Computed values

With GAM, we obtain for SrCo3B (space group Imma, orthorhombic) a V/N of 15.5 Å3/atom.
Calculations on PbGe13Si2 (space group P3m1, trigonal) with GGA-PBEsol yield a V/N of 23.5 Å3/atom.
Calculations on Pb2Hg6Se4Te3S (space group Fmm2, orthorhombic) with PET-OMat-S (machine-learned potential) yield a V/N of 34.9 Å3/atom.
With GGA-PBEsol, we obtain for ZnGa2GeO6 (space group P4/mmm, tetragonal) a V/N of 10.7 Å3/atom.
Calculations on AuCu4Mg3Zn (space group Fmm2, orthorhombic) with PET-MAD-S 1.6 (machine-learned potential) yield a V/N of 14.7 Å3/atom.
With GGA-PBEsol, we obtain for SiC (space group P3m1) (-2% uniaxial strain along [1-100]) a V/N of 10.2 Å3/atom. As measured, unstrained SiC (R3m) has a volume of 10.33 Å³/atom (diffraction).
With HSE06, we obtain for Ni2CuSn (space group P4/mmm, tetragonal) a V/N of 13.0 Å3/atom. Experimentally, Ni2CuSn (Fm-3m) has a volume of 13.05 Å³/atom (diffraction).
With PET-OMat-S (machine-learned potential), we obtain for Mn4Co2PbSi (space group P-4m2) (remark: doubtful: it relaxed to a cell whose proportions differ from the given one's by over 8%) a V/N of 12.7 Å3/atom.
With LDA, we obtain for Ge (space group R-3m, rhombohedral) a V/N of 18.5 Å3/atom. When Ge (Fd-3m) is measured, the volume is 22.64 Å³/atom (298 K, diffraction).
With HSE06+D3(BJ), we obtain for H3Se2 (space group P1, triclinic) a V/N of 16.6 Å3/atom.
With GGA-PBEsol, we obtain for Cd2Hg4Se3S3 (space group P1, triclinic) ((010) in-plane biaxial strain of -1%) a V/N of 26.7 Å3/atom.
Calculations on AuAgCl6 (space group P312) (+1.5% biaxial strain in the (0001) plane) with HSE06 yield a V/N of 25.4 Å3/atom.
With GGA-PBEsol, we obtain for NbRuIrCu (space group Pmmm, orthorhombic) ((001) in-plane biaxial strain of +2.4%) a V/N of 14.3 Å3/atom.
Calculations on Ru8Al (space group I4/mmm, tetragonal) with GGA-PBEsol yield a V/N of 13.6 Å3/atom.
Calculations on Ge6SSe2Te3 (space group C2/m, monoclinic) (external pressure of 1 GPa) with r²SCAN yield a V/N of 23.5 Å3/atom.
With r²SCAN, we obtain for ScAgIn2 (space group P4/mmm, tetragonal) (P4/mmm-ordered, unlike-pair fraction 67%) a V/N of 21.1 Å3/atom.